Within HSE06, CrRhPtPd (P4mm) (remark: doubtful: it includes the strain energy of another functional's geometry) is found to have an enthalpy of formation of -0.25 eV per atom.
Hf₂BiKO₆ (#38) was studied in PBEsol, where its hole effective mass mh* harmonically averaged over directions equals 1.730 mₑ.
Within MS0, In2ScB2N5 (R3m) is found to have a calculated minimum direct energy gap of 1.123 eV.
Ti3Al (P63/mmc) (+1.2% biaxial strain in the (10-10) plane) was studied in SevenNet-0 (machine-learned potential), where its strain-induced change in total energy equals 1.322 meV atom⁻¹ and its ⟨σ∥⟩ (tension positive) equals 0.968 GPa.
A sheet of Hf₃TeSeS₄ was studied in HSE06@PBE, where its calculated minimum direct energy gap equals 2.286 eV.
Ni₂Pt₃Co₂ (#107) was studied in EAM (force field), where its average volume per atom equals 12.5 A^3/atom.
Experiment gives C13H16Ru (P-1) at ambient pressure a volume of 8.54 Å³/atom (100 K, diffraction). Within rVV10, C₁₃H₁₆Ru (#2) (at 8 GPa) is found to have an average volume per atom of 6.7 A^3/atom.
AlPdAg₂Sc₄ (#166) was studied in r2SCAN, where its enthalpy of formation equals -0.50 eV per atom.
Within TASK, Ir₆Hf₃LuY₂ (#71) is found to have a DOS near EF (about ±0.4 eV) of 0.546 states/eV per atom.
Within r2SCAN, CsAgC2 (P42/mmc) is found to have an average volume per atom of 30.3 A^3/atom.
Within MACE-MPA-0 (machine-learned potential), MgGeAl₂In₂Se₈ (#8) is found to have a Voigt–Reuss–Hill shear modulus of 16.72 GPa, a Hill-averaged Young's modulus of 45.46 GPa, a Voigt-Reuss-Hill Poisson ratio ν_VRH of 0.360, a polycrystalline longitudinal sound velocity of 3.995 km s⁻¹, a transverse sound velocity vt of the polycrystalline aggregate of 1.869 km s⁻¹ and a Debye temperature (elastic) of 214.0 K.
Within rVV10, GeH₃BrClF (#62) is found to have an enthalpy of formation of -0.46 eV per atom.